- AlV4S8 (space group F-43m): revPBE+D3 calculated band gap 0.00 eV
- rhodochrosite (MnCO3) (space group R-3c): PBEsol, at 300 K with vibrations, on the crystal relaxed again in that V/N 10.1 Å³/atom; vs experiment: volume 10.28 Å³/atom (diffraction)